DFT results

According to PBEsol, the (10-10) surface of Zr3CN2 in P-3m1 (11.3 Å film) has a surface energy of 2.95 J/m2. In the lab, BAs (F-43m) shows a refractive index of 3.02 (single crystal, at 778 nm, Brewster angle). According to PBEsol+D3(BJ), zinc blende boron arsenide has a mean electronic relative permittivity of 9.967, a long-wavelength refractive index (mean over directions) of 3.157 and a birefringence (extraordinary less ordinary index) of 0.000. At the LDA (VWN) level, a (001) film of TiSi (about 10 Å thick) shows a density of states within about 0.2 eV of the Fermi level of 0.831 states/eV per atom. According to SevenNet-0 (machine-learned potential), the (001) facet of anatase-type stannic oxide (d_slab = 20.8 Å) has a surface energy of 1.28 J/m2. According to LAK, a (100) slab of ordered Mg0.8Zn0.2O (around 9 Å thick, {211} surface in the parent cubic setting) has an ionization potential of 4.50 eV. Experiment gives BaZrO3 (Pm-3m) a = 4.193 Å (cubic perovskite). At the PBE level, cubic BZO in Pm-3m shows a lattice constant a of 4.236 Å. In experiments on the (110) surface of InP (F-43m), the ionisation energy is 5.69 eV ((110) face, photothreshold). According to PBE+D3, the (110) facet of indium(III) phosphide (d_slab = 12.6 Å) has an ionization potential of 5.19 eV. According to SevenNet-0 (machine-learned potential), a nitrogen dopant on an oxygen site (N_O) (next to 1 Zr) in tetragonal ordered PbZr0.5Ti0.5O3 in P4mm (1 in every 18 substituted) has a substitution energy of 4.49 eV. At the PBE level, a germanium dopant on a boron site (Ge_B) in cristobalite-type boron phosphate in I-4 (1 in every 5 substituted) shows a net spin moment of the cell of 1 μB and a largest spin moment on one atom of 0.244 μB. According to PBEsol, the (101) facet of tetragonal ferrous oxide in P42/mmc (d_slab = 9.9 Å) (remark: not the ground state) has a density of states at the Fermi level of 0.667 states/eV per atom, a spin polarisation near the Fermi level of -92.08 % and a largest spin moment on one atom of 3.243 μB. At the r²SCAN level, a cadmium dopant on an aluminum site (Cd_Al) in α-aluminium fluoride (1 in every 8 substituted) (remark: doubtful) shows a substitution energy of 10.06 eV. According to PET-MAD-S 1.6 (machine-learned potential), rhombohedral NaTiAsCl in R3m has a lowest optical phonon at the zone centre (negative if imaginary) of 113.4 cm⁻¹. In the lab, bulk ZnSe (F-43m) shows a band gap of 2.69 eV. According to PBE, the (110) facet of zinc(II) selenide (d_slab = 8.0 Å) has a calculated band gap of 1.96 eV. At the PBEsol level, tetragonal La2AuCuAl6 in P4mm shows a density of states within about 0.4 eV of the Fermi level of 0.288 states/eV per atom. At the optB88-vdW level, As substituting for Te in HfSTe in P3m1 (1 in 9) shows a density of states within about 0.4 eV of the Fermi level of 0.187 states/eV per atom. At the HSEsol level, the (111) facet of silicon (9.4 Å slab, dangling bonds saturated with H) shows an electron affinity of 3.55 eV.